NaRb2TeF (P4/mmm) | SevenNet-l3i5 (machine-learned potential) | bulk modulus K 22 GPa
Ti5Pd (#123) | BEEF-vdW | DOS near EF (about ±0.2 eV) 1.304 states/eV per atom
TiHf2Nb3C3 (#146) | MACE-MPA-0 (machine-learned potential) | cell volume per atom 14.7 A^3/atom
Cd2Zn3S3Te2 (#160) | hybrid DFT (HSE06) | computed bandgap energy 0.62 eV
Fr2WOCl5 (I4mm) | DFT-PBEsol (remark: doubtful: the cell may not be fully relaxed; without LO-TO splitting) | highest Γ-point phonon frequency 952 cm^-1
IrCo2Al2Ga (#139) | DFT-PBEsol | cell volume per atom 12.1 A^3/atom
GaAl2P3 (#156), +1% [0001] uniaxial strain | PET-OMAD-S+D3(BJ) (machine-learned potential) | cell volume per atom 19.9 A^3/atom
Ba2NiAuAs2 (#187) | DFT-PBEsol | lowest optical phonon frequency at Γ (imaginary shown as negative) 53.51 cm^-1 | phonon contribution to the basal-plane electrical resistivity at 300 K 19.67 micro-ohm cm | electron-phonon coupling constant λ 0.228 | electronic mean free path ℓ at 300 K 11.90 nm
α-WB (I41/amd) | hybrid DFT (HSE06) | DOS near EF (about ±0.2 eV) 0.246 states/eV per atom
CdBe4SSe4 (I-4m2) | PET-OMat-S (machine-learned potential) | Hill-averaged shear modulus GH 39.85 GPa | modulus of elasticity (Hill average) 100.2 GPa | second-order elastic constant C11 128.7 GPa | second-order elastic constant C12 25.10 GPa | second-order elastic constant C13 49.35 GPa | second-order elastic constant C33 116.4 GPa
Mo2GeSi3 (#8) | DFT (r2SCAN) | density 7.009 g/cm3 | avg. NN distance rNN 2.593 Å | lattice parameter along the a axis 8.542 Å | b-axis lattice constant 3.231 Å | cell parameter along the c axis 6.468 Å | β angle of the conventional unit cell 112.2 deg
MoSi2 (#123) | DFT (r2SCAN) | ΔEf -0.05 eV atom⁻¹ [expt.: MoSi2 (I4/mmm): formation enthalpy = -132 kJ/mol (298 K, Knudsen effusion)]
Ca2CuO3 (#71), +2% isotropic strain within the (100) plane | DFT (r2SCAN) | DOS near EF (about ±0.2 eV) 0.119 states/eV per atom | strain energy 11.14 meV atom⁻¹ | mean in-plane stress σ∥ (positive = tensile) 6.928 GPa
Sr2AlTaO6 (#12) | DFT-PBEsol (remark: without LO-TO splitting) | highest Γ-point phonon frequency 856 cm^-1
HfV2Rh9 (#164) | DFT-PBEsol | DOS near EF (about ±0.4 eV) 0.718 states/eV per atom | Hill-averaged shear modulus GH 155.2 GPa | modulus of elasticity (Hill average) 391.3 GPa | maximum zone-centre vibrational frequency of the computational cell 271.6 cm^-1 | energy relative to the composition-weighted average of VRh3 and HfRh3 in their Pm-3m forms 7.787 meV atom⁻¹ | νH 0.260
FrYSe2 (#166) | DFT-PBEsol | ΔEf -1.71 eV atom⁻¹